Calculated properties

Compound & Symmetry & Case & Functional & Remark & Result & experimental value \\
\hline
1T-PdSe2 & P-3m1 & at 5 GPa & DFT-LDA & - & density of states N(E) averaged over approximately E$_{F}$ ± 0.2 eV 0.417 states/eV per atom & - \\
SnCuGe & F$\bar{4}$3m & - & GGA-PBEsol & - & average volume per atom 19.3 Å³/atom & - \\
monoclinic Ti2SSeTe2 & Pm, #6 & - & rSCAN & - & density of states N(E) averaged over approximately E$_{F}$ ± 0.2 eV 0.348 states/eV per atom & - \\
wurtzite-kesterite Ag$_{2}$ZnSiS$_{4}$ & - & -1% [001] uniaxial strain & r2SCAN+D3(BJ) & - & average volume per atom 20.4 Å³/atom & - \\
LiAgB$_{2}$S$_{4}$ & I$\bar{4}$ & - & HSE06+BSE & - & refractive index at 589 nm including excitonic effects 2.664 & - \\
Zn$_{3}$Te$_{2}$Cl$_{2}$ & I2$_{1}$3 & - & GGA-PBEsol & - & elastic constant C$_{44}$ 18.95 GPa; ν$_{VRH}$ 0.368 & - \\
TaRh & Pnma & - & r2SCAN+SOC & - & density of states N(E) averaged over approximately E$_{F}$ ± 0.2 eV 0.448 states/eV per atom & - \\
ZnGaAlS3O & P1 & - & r²SCAN & - & effective mass of electrons 0.29 m0 & - \\
orthorhombic WO$_{3}$ & Pbcn & +1% [100] uniaxial strain, lateral dimensions fixed & GGA-PBEsol & without LO-TO splitting & top zone-centre optical mode 1062 cm^-1 & - \\
Sc3IrGaAl2Ge2 & Amm2 & - & MN15-L & - & calculated band-gap energy 0.00 eV & - \\
NaCuHgGeSSe3 & P1 & - & HSE & - & calculated direct gap E$_{g}$,dir 1.040 eV; hole conductivity effective mass (directional harmonic mean) 0.442 m0 & - \\
NiWO$_{4}$ & P2/c & - & HSEsol & not the ground state & average volume per atom 10.4 Å³/atom & volume = 10.65 Å³/atom (diffraction) \\
Pb$_{4}$GeTe$_{5}$ & Immm & - & GGA-PBEsol & - & ΔE$_{f}$ -0.30 eV/atom & - \\
ZrTe$_{2}$ & Fd$\bar{3}$m & - & HSE & - & calculated band-gap energy 0.00 eV & - \\
Sr$_{2}$HgO$_{3}$ & I4/mmm & - & GGA-PBEsol & doubtful & static dielectric constant ε$_{0}$ 41.4 & - \\
Ba4ZnCuO6 & C2/m & - & DD-RSH-CAM & - & highest spin moment of any atom 0.841 μ_B & - \\